Zr₂HfSe₆ (P3̄1m, No. 162), P3̄1m-ordered, unlike-pair fraction 67% by HSE06+D3 → calculated bandgap energy 1.0 eV
Au₄Ge (I4/m, No. 87), in the unit cell of Au₄Sn by r2SCAN+SOC → calculated bandgap energy 0.0 eV
F (Cmce), at 2 GPa by HSE06+D3 → calculated bandgap energy 6.4 eV
CdP₂ (R3m, No. 160) by HSE06 → calculated bandgap energy 0.0 eV [measured: CdP2 (P43212): band gap = 2.02 eV (single crystal, 293 K)]
GaAuF₅ (P4/n, No. 85) by LDA (remark: doubtful: a missing or small moment may come from starting with too little spin, or none) → calculated bandgap energy 0.0 eV
Li₂C₂N₂SeS (P1, No. 1), P1-ordered, unlike-pair fraction 56% by PBEsol (remark: doubtful: the cell isn't fully relaxed) → calculated bandgap energy 4.0 eV
PbO₂ (Pnma, No. 62), [010] axis strained uniaxially by +2% by HSE06 (remark: doubtful) → calculated bandgap energy 0.4 eV [measured: unstrained PbO2 (β, P42/mnm): optical gap = 1.7 eV]
Pt₄ZrHfSc₂La₂ (C222, No. 21), applied [100]–[001] shear of +2.25% by HSEsol+SOC → calculated bandgap energy 0.0 eV
Li₂BaGeS₄ (I4̄2m, No. 121) by LDA → calculated bandgap energy 1.9 eV [measured: band gap = 3.66 eV (tetragonal)]
Ni₂Co₃Fe₃ (Immm, No. 71) by HSE06 → calculated bandgap energy 0.0 eV
ZnHgSSe (P6₃mc, No. 186) by HSE06 → calculated bandgap energy 1.3 eV
CrCdKBr₆ (P312, No. 149), (0001) biaxial strain, ε∥ = +1%, ε⊥ = 0 by HLE17 → calculated bandgap energy 1.6 eV
Ru₄HfGe₃ (Pmmm, No. 47) by v2-sregTM → calculated bandgap energy 0.0 eV
SnInAg (C2/m, No. 12), [001] axis strained uniaxially by -1% by LDA → calculated bandgap energy 0.0 eV
Cu₇Ag (P6̄m2, No. 187), external pressure of 12 GPa by PBEsol → calculated bandgap energy 0.0 eV
L12 Rh₃V, biaxial ε∥ = +0.8%, (001) plane by MS-PBEl → calculated bandgap energy 0.0 eV